DFT results

As measured, Ru2Sr3O7 (I4/mmm) has a volume of 12.96 Å³/atom (diffraction). r2SCAN meta-GGA predicts that Ruddlesden–Popper Ru<sub>2</sub>Sr<sub>3</sub>O<sub>7</sub> (I4/mmm) has a volume of 13.1 Å³/atom.

HSE06 hybrid DFT predicts that Au2Sn3Pb (Pn-3m) has a volume of 26.0 Å³/atom.

r2SCAN meta-GGA gives FeBi<sub>2</sub>TiO<sub>6</sub> (R-3) ((0001) in-plane biaxial strain of +3%, no out-of-plane cell relaxation) a net moment of 0.40 μB/atom.

r2SCAN meta-GGA predicts that Hf4CN3 (C2/c) (+4.5% shear strain between [010] and [100]) has a mean distance to the nearest neighbour of 2.235 Å, a shortest distance from N to its first shell of neighbours of 2.238 Å and a longest distance from N to its first shell of neighbours of 2.337 Å.

GLLB-SC gives BiInNa<sub>2</sub>I<sub>6</sub> (R3) a mean electron mass of 0.88 m_e.

rev-vdW-DF2 predicts that GeSbTe<sub>3</sub> (R-3) has a calculated band gap of 0.00 eV.

GGA-PBEsol predicts that Co<sub>8</sub>Ti<sub>3</sub>Sc (R3m) has a volume of 12.0 Å³/atom.

DFT-LDA predicts that AuPF6 (C2/c) (remark: doubtful) has a hole mass (harmonic mean over directions) of 4.906 m_e.

BEEF-vdW predicts that Au<sub>2</sub>Ta<sub>2</sub>C (R-3m) has a volume of 15.8 Å³/atom.

HSE06 hybrid DFT gives Al<sub>4</sub>GaP<sub>2</sub>As<sub>3</sub> (R3m) (shear strain of +5.4% between the [11-20] and [0001] directions) a calculated smallest direct gap of 2.414 eV, an energy relative to the unstrained cell of 8.487 meV/atom and a shear stress of 2.298 GPa.

Measurements on PbTlI3 (Cmcm) find a = 4.625, b = 14.885, c = 11.857 Å (diffraction, on the paper's own axes). Measurements on unstrained PbTlI3 (Cmcm) find a density of 6.6 g/cm³ (measured density). r2SCAN meta-GGA gives PbTlI<sub>3</sub> (Cmcm) (+3.6% isotropic strain within the (001) plane) a lattice constant a of 4.829 Å, a lattice constant b of 15.78 Å, a lattice constant c of 11.59 Å, a density of 5.957 g/cm³, a mean distance to the nearest neighbour of 3.306 Å and a shortest distance from Pb to its first shell of neighbours of 3.219 Å.

EAM (force field) predicts that Co<sub>2</sub>Fe<sub>5</sub> (C2/m) has a volume of 11.5 Å³/atom.